{"compound": "Sn₃VS₇Te", "space_group": "P3m1, #156", "system": "constrained to the Sn₃ZrS₇Te lattice", "method": "r2SCAN+D3(BJ)", "remark": "without LO-TO splitting", "highest Γ-point phonon frequency [cm-1]": 354}
{"compound": "CaTlSeCl", "space_group": "R3m, #160", "method": "r2SCAN+rVV10", "remark": "without LO-TO splitting", "highest Γ-point phonon frequency [cm-1]": 227}
{"compound": "cubic perovskite SrFeO₃", "method": "MACE-MPA-0 (machine-learned potential)", "remark": "without LO-TO splitting", "highest Γ-point phonon frequency [cm-1]": 410, "observed": "highest zone-centre phonon 559 cm⁻¹ (cubic perovskite, 300 K, far-infrared ellipsometry)"}
{"compound": "SnSTe", "space_group": "P63mc", "system": "+2% uniaxial strain along [1-100]", "method": "HSE06+D3(BJ)", "remark": "without LO-TO splitting", "highest Γ-point phonon frequency [cm-1]": 296}
{"compound": "CaLaPdGa", "space_group": "F4̄3m, #216", "method": "PET-OMat-S (machine-learned potential)", "remark": "without LO-TO splitting", "highest Γ-point phonon frequency [cm-1]": 168}
{"compound": "SrCaPt₂Mg", "space_group": "Imm2, #44", "system": "constrained to the SrCaPt₂Ga lattice", "method": "PET-MAD-S 1.6 (machine-learned potential)", "remark": "without LO-TO splitting", "highest Γ-point phonon frequency [cm-1]": 326}
{"compound": "Nb₂ZnGa₅", "space_group": "Cmmm, #65", "system": "constrained to the Hf₂ZnGa₅ lattice", "method": "r²SCAN", "remark": "without LO-TO splitting", "highest Γ-point phonon frequency [cm-1]": 235}
{"compound": "Sn₄PbS₂Se₃", "space_group": "Imm2, #44", "system": "at p = 2 GPa", "method": "r²SCAN", "remark": "without LO-TO splitting", "highest Γ-point phonon frequency [cm-1]": 200}
{"compound": "B1 InN", "system": "[110] axis strained uniaxially by +1.5%", "method": "SevenNet-l3i5 (machine-learned potential)", "remark": "without LO-TO splitting", "highest Γ-point phonon frequency [cm-1]": 288, "observed": "InN (F-43m): highest zone-centre phonon 457 cm⁻¹ (film, Raman scattering)"}
{"compound": "BaBiO₂Br", "space_group": "I4mm, #107", "method": "r2SCAN+D3(BJ)", "remark": "without LO-TO splitting", "highest Γ-point phonon frequency [cm-1]": 422}
{"compound": "NaCu₂VSe₄", "space_group": "P4̄2m, #111", "method": "PET-MAD-S 1.6 (machine-learned potential)", "remark": "without LO-TO splitting", "highest Γ-point phonon frequency [cm-1]": 351}
{"compound": "CaYCuGa", "space_group": "F4̄3m, #216", "method": "r²SCAN", "remark": "without LO-TO splitting", "highest Γ-point phonon frequency [cm-1]": 205}